{"compound": "MgHfN₂", "space_group": "I4̄2d", "system": "(110)-oriented surface, 3.4 Å film", "method": "HSE06@PBE", "conduction band minimum below the vacuum level [eV]": 2.40}
{"compound": "In₂SeS", "space_group": "R3m", "system": "2D form, 3 layers", "method": "PBE0@PBE", "remark": "doubtful", "conduction band minimum below the vacuum level [eV]": 4.53}
{"compound": "wurtzite AlN", "system": "(101̄0)-oriented surface, 13.5 Å film", "method": "HSE06@PBE", "conduction band minimum below the vacuum level [eV]": 2.66, "observed": "AlN (wurtzite, P63mc): electron affinity 1.9 eV (298 K)"}
{"compound": "YTaO4", "space_group": "P21/c", "system": "(010) surface, 4.9 Å film", "method": "PBE", "conduction band minimum below the vacuum level [eV]": 3.28}
{"compound": "InGaSe₂", "space_group": "P3m1", "system": "2D form, 4 layers", "method": "HSE06", "remark": "doubtful", "conduction band minimum below the vacuum level [eV]": 4.61}
{"compound": "CsLiCrO₄", "space_group": "F4̄3m", "system": "(110)-oriented surface, 11.6 Å film", "method": "PBE", "remark": "doubtful", "conduction band minimum below the vacuum level [eV]": 3.78}
{"compound": "ilmenite-type LiNbO₃", "space_group": "R3̄", "system": "(101̄1)-oriented surface, 17.3 Å film", "method": "r2SCAN+D3(BJ)", "conduction band minimum below the vacuum level [eV]": 3.55, "observed": "LiNbO3 (R3c): electron affinity 1.5 eV"}
{"compound": "Mg₅S₄Te", "space_group": "I4̄m2", "system": "(100)-oriented surface, 6.2 Å film", "method": "HSE06", "conduction band minimum below the vacuum level [eV]": 2.85}
{"compound": "BiSb3SeTe5", "system": "sheet", "method": "PBEsol", "conduction band minimum below the vacuum level [eV]": 4.40}
{"compound": "Y₂Sc₃N₅", "space_group": "I4/mmm", "system": "(110)-oriented surface, 9.3 Å film", "method": "PBEsol", "conduction band minimum below the vacuum level [eV]": 3.24}
{"compound": "Nb2O5", "space_group": "Pmmn", "system": "(010) surface, 12.9 Å film", "method": "PBEsol", "conduction band minimum below the vacuum level [eV]": 4.60, "observed": "Nb2O5 (phase not stated): electron affinity 4.33 eV"}
{"compound": "AlPS₄", "space_group": "I4̄", "system": "(100)-oriented surface, 11.1 Å film", "method": "r²SCAN", "conduction band minimum below the vacuum level [eV]": 4.48}
{"compound": "SbGa₂P₂As", "space_group": "Imm2", "system": "(100)-oriented surface, 7.8 Å film", "method": "PBEsol", "conduction band minimum below the vacuum level [eV]": 4.81}
{"compound": "SiP", "space_group": "C2/m", "system": "2D form, 3 layers", "method": "HSE06@PBE", "conduction band minimum below the vacuum level [eV]": 3.75}
{"compound": "CdZnSSe", "space_group": "R3m", "system": "(11-20) surface, 8.1 Å film", "method": "PW91", "conduction band minimum below the vacuum level [eV]": 4.07}
{"compound": "Sn2GeSiO8", "space_group": "Cmm2", "system": "(100) surface, 9.6 Å film", "method": "PBEsol", "conduction band minimum below the vacuum level [eV]": 6.13}
{"compound": "InGaSeTe", "space_group": "R3m", "system": "2D form, 3 layers", "method": "r2SCAN+D3(BJ)", "remark": "doubtful", "conduction band minimum below the vacuum level [eV]": 4.84}
{"compound": "SiGe", "space_group": "Pmna", "system": "(100)-oriented surface, 6.0 Å film, hydrogen-capped", "method": "PBE", "conduction band minimum below the vacuum level [eV]": 3.32}
{"compound": "alpha-cristobalite SiO2", "space_group": "P41212", "system": "(001) surface, 10.6 Å film", "method": "LDA", "conduction band minimum below the vacuum level [eV]": 4.82, "observed": "SiO2 (phase not stated): electron affinity 0.9 eV"}
{"compound": "wurtzite ZnO", "space_group": "P63mc", "system": "(11-20) surface, 9.9 Å film", "method": "PBE", "conduction band minimum below the vacuum level [eV]": 4.86, "observed": "electron affinity 4.38 eV ((11-20) face)"}
{"compound": "monoclinic InGaO₃", "system": "(100)-oriented surface, 19.1 Å film", "method": "PBE", "conduction band minimum below the vacuum level [eV]": 4.81}
{"compound": "Pb₅SnO₆", "space_group": "Pm", "system": "2D form, 2 layers", "method": "LDA", "remark": "doubtful", "conduction band minimum below the vacuum level [eV]": 2.60}
{"compound": "Cs₂FI", "space_group": "R3̄m", "system": "(112̄0)-oriented surface, 4.8 Å film", "method": "HSE06@PBE", "conduction band minimum below the vacuum level [eV]": 1.35}
{"compound": "delafossite CuInO₂", "space_group": "R3̄m", "system": "(112̄0)-oriented surface, 9.9 Å film", "method": "revPBE", "conduction band minimum below the vacuum level [eV]": 3.92}
{"compound": "Pt₂SSe₃", "space_group": "Pm", "system": "2D form, 1 layer", "method": "LDA", "remark": "doubtful", "conduction band minimum below the vacuum level [eV]": 4.81}
{"compound": "In4S3Te3", "space_group": "Cm", "system": "sheet, 2 layers", "method": "PBE+D3(BJ)", "remark": "doubtful", "conduction band minimum below the vacuum level [eV]": 5.25}
{"compound": "PbFCl", "space_group": "P6₃/mmc", "system": "(112̄0)-oriented surface, 4.3 Å film", "method": "PBE", "conduction band minimum below the vacuum level [eV]": 3.18}
{"compound": "Zr2TiSe6", "system": "sheet", "method": "HSE06", "conduction band minimum below the vacuum level [eV]": 5.06}
{"compound": "GaAlO₃", "space_group": "Cc", "system": "(010)-oriented surface, 8.4 Å film", "method": "r2SCAN+rVV10", "conduction band minimum below the vacuum level [eV]": 3.73}
{"compound": "MgO", "system": "film with its surfaces parallel to the (110) planes, about 10 Å thick, with Zn for the outermost Mg", "method": "HSE06", "conduction band minimum below the vacuum level [eV]": 4.06}
{"compound": "BiVC₂", "system": "2D form", "method": "r²SCAN", "remark": "doubtful", "conduction band minimum below the vacuum level [eV]": 5.25}
{"compound": "cubic BP", "system": "(110)-oriented surface, 8.0 Å film", "method": "HSE06@PBE", "conduction band minimum below the vacuum level [eV]": 4.71}